{"compound": "LiTi", "space_group": "Pm-3m, No. 221", "system": "no spin", "method": "PBE", "volume [Å³/atom]": 16.0}
{"compound": "Ti3Ta2N6", "space_group": "I-4m2, No. 119", "method": "PBEsol", "volume [Å³/atom]": 9.8}
{"compound": "NaMoTe2", "space_group": "R-3m, No. 166", "method": "r2SCAN", "volume [Å³/atom]": 27.3}
{"compound": "KAg2ZrF8", "space_group": "P-1, No. 2", "method": "r2SCAN", "volume [Å³/atom]": 15.7}
{"compound": "PtSbP", "space_group": "P2_13, No. 198", "method": "PBE", "volume [Å³/atom]": 19.4}
{"compound": "Li2PdF4", "space_group": "I4/mmm, No. 139", "method": "r2SCAN", "volume [Å³/atom]": 11.1}
{"compound": "V2O5 (vanadium(V) oxide)", "space_group": "Fdd2, No. 43", "method": "r2SCAN+U", "volume [Å³/atom]": 18.2, "expt.": "V2O5 (Pmmn): volume 12.91 Å³/atom (diffraction)"}
{"compound": "BiBeCl5", "space_group": "P-1", "method": "r2SCAN+rVV10", "volume [Å³/atom]": 24.8}